1. F6ScTl3 in Fm-3m: GGA-PBE average volume per atom 20 Å³ per atom
2. ordered Sr0.5Ca0.5Au2As2 in C2/m: GGA-PBE (remark: doubtful: it includes the strain energy of another functional's geometry) E_f -0.5 eV per atom
3. AgNbO3 (silver niobium oxide) in Cmcm, +1% uniaxial strain along [001]: GGA-PBEsol computed direct gap Eg,dir 0.869 eV; vs measured: unstrained AgNbO3 (Pbcm): band gap 2.8 eV (polycrystal, UV-vis absorption)
4. SnO (stannous oxide), sheet, +6% biaxial strain in its plane: r2SCAN meta-GGA VBM depth below vacuum 5.3 eV
5. GaAs (gallium(III) arsenide): HSE06 hybrid DFT computed Eg 1.1 eV; vs measured: band gap 1.43 eV (sphalerite, at Γ)
6. Al3NiRu3 in Cm: DFT-LDA DOS within ~0.2 eV of EF 0.691 states/eV per atom
7. InP (indium(III) phosphide), +1.2% shear strain between [110] and [001]: GGA-PBEsol strain energy per atom 0.493 meV atom⁻¹, shearing stress 0.526 GPa
8. GaS (gallium(II) sulfide), sheet, +3% biaxial strain in its plane: DFT-LDA CBM effective mass 0.19 m0
9. cubic indium(III) nitride: GGA-PBE average volume per atom 16 Å³ per atom; vs measured: InN (P63mc): volume 15.39 Å³/atom (diffraction)
10. MnCoSb4 in P2/m: MACE-MPA-0 (machine-learned potential) E_f -0.1 eV per atom
11. TiN (titanium mononitride), +3.6% biaxial strain in the (001) plane, other dimensions held: MEAM (force field) lowest ω_opt(Γ) (< 0 if imaginary) 371.9 cm⁻¹
12. HfTiS4 in I-4m2, +1.5% biaxial strain in the (100) plane, other dimensions held: r2SCAN meta-GGA mean nearest-neighbour distance 2.440 angstrom, shortest S–neighbor distance in the first coordination shell 2.389 angstrom, maximum distance from S to its first-shell neighbors 2.524 angstrom
13. Co2Ni3Si10 in I4/mmm, at 6 GPa: BLYP average volume per atom 13 Å³ per atom
14. CdFe2O4 (cadmium ferrite) in I4_1/amd, +1.5% shear strain between [110] and [001]: r2SCAN meta-GGA computed direct gap Eg,dir 1.044 eV; vs measured: CdFe2O4 (alloy, Fd-3m): smallest direct gap 2.1 eV (film, 130 nm, optical absorption)
15. ordered Ta0.5Nb1.5AsBi in Pmm2, +1.5% uniaxial strain along [001]: GGA-PBEsol strain energy per atom 1.714 meV atom⁻¹, σ (uniaxial, tension positive) 1.855 GPa
16. Nb2TaTi in Pmmm, on the lattice of TiTaW2: LAK DOS within ~0.2 eV of EF 1.371 states/eV per atom, average band velocity magnitude at EF 4.624 10⁵ m/s
17. Cl2HNaZn in Pmmm: GGA-PBEsol hole effective mass (harmonic mean over directions) 1.183 m0
18. Ga2Hf3W3 in R32: AM05 (remark: doubtful: it includes the strain energy of another functional's geometry) E_f 0.0 eV per atom
19. zinc-blende Sn0.5Ge0.5: GGA-PBEsol a 6.109 angstrom, crystal density 5.575 g/cm^3, mean nearest-neighbour distance 2.645 angstrom
20. CdO3Sn2 in Cmme, on the lattice of Sn2ZnO3: rev-vdW-DF2 DOS within ~0.4 eV of EF 0.179 states/eV per atom
21. Mo6PtAl in Pm-3: GGA-PBEsol E_f -0.2 eV per atom
22. Al6TiW in P4/mmm: GGA-PBE average volume per atom 15 Å³ per atom
23. cubic Laves phase Rh2Y, -2.25% biaxial strain in the (001) plane: GGA-PBEsol (remark: doubtful: the k-mesh, or the interpolation on it, may be too coarse) DOS within ~0.2 eV of EF 0.555 states/eV per atom
24. Co3Pd3Pt2 in P4mm: GGA-PBEsol crystal density 13.88 g/cm^3, mean nearest-neighbour distance 2.560 angstrom, a 3.776 angstrom, unit-cell edge length c 7.437 angstrom, mean distance d_avg of the 12 nearest atoms from the Pd site 2.714 angstrom